{"compound": "AsS2", "space_group": "C2/m", "method": "HSE06+D3", "theoretical bandgap [eV]": 1.6}
{"compound": "GdNiO2", "space_group": "P4/mmm", "system": "at 4 GPa", "method": "PBEsol+DMFT", "remark": "4f levels left out", "theoretical bandgap [eV]": 0.0}
{"compound": "Y5O7", "space_group": "No. 12", "system": "under uniaxial strain of +4.5% in the [010] direction, other dimensions fixed", "method": "HISS", "theoretical bandgap [eV]": 0.0}
{"compound": "ReTe2Cl12", "space_group": "P-1", "system": "-2.4% uniaxial strain along [001]", "method": "DFT-HSE06", "theoretical bandgap [eV]": 2.4}
{"compound": "ordered In0.75Al0.25P0.375As0.625", "space_group": "No. 160", "method": "DFT-r2SCAN", "theoretical bandgap [eV]": 0.7}
{"compound": "PuF3", "space_group": "No. 194", "method": "DFT-HSE06", "theoretical bandgap [eV]": 3.7}
{"compound": "Ag2TlFeS4", "space_group": "No. 82", "system": "constrained to the Ag2TlInS4 lattice", "method": "OFR2", "theoretical bandgap [eV]": 0.0}
{"compound": "RbAgSiCl6", "space_group": "No. 149", "system": "2 GPa", "method": "GLLB-SC", "theoretical bandgap [eV]": 5.6}
{"compound": "CuBiO2", "space_group": "No. 11", "system": "-2.25% (001) biaxial strain, out-of-plane dimension fixed", "method": "PBE0", "remark": "doubtful: the step to a band edge, which was taken from another method's bands, may not hold here", "theoretical bandgap [eV]": 2.4}
{"compound": "Ag3InAl2Se6", "space_group": "No. 82", "system": "2 GPa", "method": "DFT-HSE06", "theoretical bandgap [eV]": 1.9}
{"compound": "ordered In0.5Ga1.5NAs", "space_group": "No. 160", "method": "BEEF-vdW", "theoretical bandgap [eV]": 0.0}
{"compound": "ordered Al0.5Ga1.5NAs", "space_group": "No. 160", "method": "DFT (LDA)", "theoretical bandgap [eV]": 0.0}
{"compound": "CaFeGe2", "space_group": "No. 63", "method": "DFT-r2SCAN", "theoretical bandgap [eV]": 0.0}
{"compound": "PbBi2S4", "space_group": "No. 166", "method": "DD-RSH-CAM", "theoretical bandgap [eV]": 1.3}
{"compound": "RuTi2O6", "space_group": "No. 149", "system": "+1.5% biaxial strain parallel to (0001)", "method": "HSE03", "theoretical bandgap [eV]": 0.0}
{"compound": "Pb2Cu2CoO2S2", "space_group": "No. 139", "method": "DFT-HSE06", "theoretical bandgap [eV]": 0.0}
{"compound": "LuGa2Al4P7", "space_group": "No. 44", "system": "1 GPa", "method": "DFT-HSE06", "theoretical bandgap [eV]": 1.7}
{"compound": "ScNbO4", "space_group": "No. 115", "method": "GW (G0W0 from r2SCAN)", "theoretical bandgap [eV]": 3.1, "experimental value": "ScNbO4 (P2/c): optical gap 4.8 eV (from a fit with excitons, not a Tauc plot, at room temperature, by diffuse reflectance, on a powder)"}
{"compound": "Ag2CoSiTe4", "space_group": "I-42m", "system": "+2.4% biaxial strain in the (001) plane", "method": "DFT-r2SCAN", "remark": "doubtful: the gap is so narrow that the bands may be crossed or inverted", "theoretical bandgap [eV]": 0.1}
{"compound": "Cd6S5Te", "space_group": "No. 146", "system": "1.5 GPa", "method": "M06-SX", "theoretical bandgap [eV]": 2.0}
{"compound": "CaMgCu2As2", "space_group": "No. 164", "system": "constrained to the CaMgCu2P2 lattice", "method": "DFT-HSE06", "theoretical bandgap [eV]": 0.0}
{"compound": "Mo4Pt5Pd", "space_group": "No. 123", "method": "DFT-HSE06", "theoretical bandgap [eV]": 0.0}
{"compound": "Zn6SSe2Te3", "space_group": "No. 6", "system": "+1.5% biaxial strain parallel to (001)", "method": "HSE06@PBE", "theoretical bandgap [eV]": 1.8}
{"compound": "C2H4Sb4", "space_group": "No. 9", "system": "1.5 GPa", "method": "optB88-vdW", "theoretical bandgap [eV]": 0.2}
{"compound": "Ti3Ru4Zn", "space_group": "R-3m", "method": "DFT-HSE06", "theoretical bandgap [eV]": 0.0}
{"compound": "C6Cl6", "space_group": "No. 14", "method": "HSE06+D3", "theoretical bandgap [eV]": 4.6}
{"compound": "AuIn2SnBi", "space_group": "P3m1", "system": "+3% biaxial strain in the (0001) plane, other dimensions held", "method": "r2SCAN+rVV10", "theoretical bandgap [eV]": 0.0}
{"compound": "SnMoS2Se2", "space_group": "No. 6", "method": "PBEsol+DMFT", "theoretical bandgap [eV]": 0.0}
{"compound": "MnNiSn", "space_group": "F-43m", "method": "DFT-HSE06", "theoretical bandgap [eV]": 0.0}
{"compound": "MgIn2SiN4", "space_group": "No. 121", "system": "+2.4% (001) biaxial strain, out-of-plane dimension fixed", "method": "DFT-HSE06", "theoretical bandgap [eV]": 2.2}
{"compound": "MoCo2Al", "space_group": "No. 225", "system": "up-up-down-down magnetic structure", "method": "DFT-r2SCAN", "theoretical bandgap [eV]": 0.0}
{"compound": "In5GaP3Sb3", "space_group": "No. 156", "system": "uniaxial strain ∥ [0001]: +2.4%", "method": "DFT-HSE06", "theoretical bandgap [eV]": 0.0}